DFT results

* Pb2CuTeO6 [I4/m], +1% biaxial strain in the (001) plane: SevenNet-l3i5 (machine-learned potential) volume 13 Å³/atom
* ZrSnS$_{2}$Se$_{2}$, free-standing 2D crystal, +2% uniaxial strain along a shortest lattice vector: DFT-PBEsol lattice constant a 3.750 Å, lattice constant b 6.491 Å, mean distance to the nearest neighbour 2.597 Å, height between the outermost atoms 3.203 Å, shortest distance from Se to its first shell of neighbours 2.688 Å, longest distance from Se to its first shell of neighbours 2.739 Å
* GaTe, free-standing 2D crystal: DFT-PBEsol theoretical smallest direct gap 1.968 eV
* TaGeSi [P3$_{2}$12, No. 153]: MS2 density of states within about 0.2 eV of the Fermi level 0.347 states/eV per atom
* ScAlO$_{3}$ [Pm$\bar{3}$m, No. 221]: DFT-PBEsol formation energy -3.0 eV/atom
* AuCuMg₂Si₂ [F222]: MACE-MPA-0 (machine-learned potential) volume 17 Å³/atom
* Ta$_{3}$VO$_{10}$ [Pm, No. 6]: PET-OMat-S (machine-learned potential) volume 14 Å³/atom
* marcasite-type RuSb$_{2}$, +2% biaxial strain in the (001) plane: DFT-r2SCAN lattice constant a 6.097 Å, lattice constant b 6.847 Å, lattice constant c 3.183 Å, density 8.614 g/cm³, mean distance to the nearest neighbour 2.686 Å, shortest distance from Ru to its first shell of neighbours 2.686 Å; vs experiment: RuSb2 (Pnnm): a = 5.951, b = 6.674, c = 3.179 Å (diffraction, on the paper's own axes); unstrained RuSb2 (loellingite, Pnnm): density 9.063 g/cm³ (298 K)
* ZrN [P6$_{3}$/mmc, No. 194], started as NiAs type: DFT-PBE density of states within about 0.4 eV of the Fermi level 0.364 states/eV per atom
* AgO$_{2}$ [Cmcm, No. 63]: r2SCAN+rVV10 volume 11 Å³/atom
* BN [P$\bar{6}$m2, No. 187], -3% uniaxial strain along [11-20]: GFN1-xTB (tight binding) theoretical smallest direct gap 4.043 eV; vs experiment: BN (hexagonal (layered), P63/mmc): smallest direct gap 6.42 eV (film, 300 K, photocurrent excitation spectroscopy)
* NbNi$_{9}$Zn$_{2}$ [P4/mmm, No. 123]: PET-OMat-S (machine-learned potential) bulk modulus 181 GPa
* Ga$_{4}$NPAs$_{2}$ [Cm, No. 8]: DFT-HSE06 (remark: doubtful: the step to a band edge, which was taken from another method's bands, may not hold here) theoretical band gap 0.0 eV
* CdZnGa$_{4}$O$_{8}$ [F$\bar{4}$3m, No. 216], -1.2% uniaxial strain along [110]: DFT-PBEsol mean electron effective mass 0.22 m_e
* YGaSc2Al2N6 [C2], at 4 GPa: DFT-PBE volume 11 Å³/atom
* Si [Pm-3m]: DFT (LDA) volume 16 Å³/atom; vs experiment: Si (Fd-3m): volume 20.02 Å³/atom (diffraction)
* MgZnO$_{2}$ [P$\bar{6}$m2, No. 187], -1.5% biaxial strain in the (10-10) plane: WC volume 11 Å³/atom
* BaSrHfTiO$_{6}$ [Pmm2, No. 25]: DFT-HSE06 theoretical smallest direct gap 4.110 eV
* chalcopyrite CdSiAs2 [I-42d]: SevenNet-l3i5+D3(BJ) (machine-learned potential) (remark: without LO-TO splitting) highest zone-center phonon frequency 348 cm-1
* C [Fd-3m]: B3LYP theoretical band gap 6.0 eV; vs experiment: band gap 5.3 eV (diamond, 300 K)
* PtS [P42/mmc]: DFT-PBEsol (remark: doubtful) theoretical band gap 0.5 eV; vs experiment: band gap 0.64 eV (tetragonal, B17, polycrystal, thermal gap, p-type)
* Ta$_{6}$O$_{13}$ [C2/m, No. 12], +1.6% biaxial strain in the (001) plane: SevenNet-0 (machine-learned potential) energy relative to the unstrained cell 4.170 meV/atom, mean in-plane stress, positive in tension 3.432 GPa
* AuGa$_{4}$ [Ccce, No. 68]: DFT-r2SCAN volume 18 Å³/atom
* GeBi3SbS7 [P3m1], -2% biaxial strain in the (0001) plane: HSE06@PBE theoretical smallest direct gap 1.011 eV
* KInTe$_{2}$ [I4/mcm, No. 140], +3% biaxial strain in the (110) plane: DFT-PBE theoretical smallest direct gap 1.201 eV
* KEuHfWO6 [F-43m]: SevenNet-0 (machine-learned potential) volume 14 Å³/atom
* PbBr$_{2}$, free-standing 2D crystal: DFT-PBEsol electron affinity 4.3 eV
* PtOS [P3m1, No. 156]: DFT-PBE theoretical band gap 0.6 eV
* HgZn$_{2}$SeTe$_{2}$ [P3m1, No. 156]: r2SCANh theoretical smallest direct gap 0.995 eV
* In$_{2}$Al$_{2}$O$_{3}$S$_{3}$ [R3, No. 146], at 15 GPa: DFT-PBE volume 13 Å³/atom
* Sn3As5 [R3m], at 1 GPa: DFT-PBEsol theoretical band gap 0.0 eV
* GeSi5 [I-4m2], -1.5% biaxial strain in the (110) plane: DFT-PBE volume 21 Å³/atom